At the DFT (PBEsol) level, orthorhombic bismuth selenide (applied [010]–[001] shear of +0.75%) shows a strain energy of 0.132 meV/atom and a tangential stress of 0.200 GPa. At the DFT (r2SCAN) level, V3MoC4 (P4/mmm) shows a cell volume per atom of 9 Å3/atom. According to MACE-MPA-0 (machine-learned potential), CuAg7 (Fm-3m) (remark: without LO-TO splitting) has a highest optical phonon frequency at Γ of 165 cm⁻¹. At the B3LYP level, ZnV2O6 (C2/m) (on the lattice of CdV2O6) shows a calculated smallest direct gap of 4.047 eV. When unstrained ZnV2O6 (C2/m) is measured, the smallest direct gap is 2.6 eV (powder, diffuse reflectance). According to hybrid DFT (HSE06), CaAgBi (P6_3mc) (pressurized to 6 GPa) has a cell volume per atom of 24 Å3/atom. According to r²SCAN+D3(BJ), SiSe2 (P-3m1) has a median of the optical transition energies of 5.488 eV. At the DFT (PBEsol) level, Sr3CaSe4 (Pm-3m) (+3.38% shear strain between [110] and [001]) shows a calculated smallest direct gap of 1.906 eV. According to DFT (r2SCAN), Sc3Tl (Pm-3m) has a lowest q = 0 optical phonon frequency ν_opt (minus sign if imaginary) of 116.7 cm⁻¹. According to DFT (PBEsol), Sr2CuF6 (Cmce) (-1% [100] uniaxial strain) has a net magnetic moment μ of 0.1 Bohr magnetons per atom. At the hybrid DFT (HSE06) level, SiSb2Te4 (R3m) (R3m-ordered, unlike-pair fraction 10%) shows a calculated band-gap energy of 0.0 eV. According to DFT (PBEsol), HfIrIn5 (P4/mmm) has a cell volume per atom of 21 Å3/atom. At the DFT (PBEsol) level, ZrGeO4 (zirconium germanate) (I4_1/a) (ε_biax = -1% in the (001) plane) shows a me* of 0.87 m_e. At the PBEsol+D3(BJ) level, CsInSnF6 (P312) (remark: doubtful: it relaxed to a cell whose proportions differ from the given one's by over 8%) shows a hole eff. mass (directional harmonic avg.) of 3.054 m_e. According to MACE-MPA-0 (machine-learned potential), La2Ni4ZnAl3 (P-4m2) has a cell volume per atom of 18 Å3/atom. According to hybrid DFT (HSE06), Sn3Si5C6Ge2 (P3m1) (remark: doubtful: it includes the strain energy of another functional's geometry) has a ΔEf of 0.4 eV per atom. According to hybrid DFT (HSE06), CuAl2O4 (copper aluminate) (Fd-3m) ([001] axis strained by +1%, remaining dimensions unchanged) has a net magnetic moment μ of 0.1 Bohr magnetons per atom.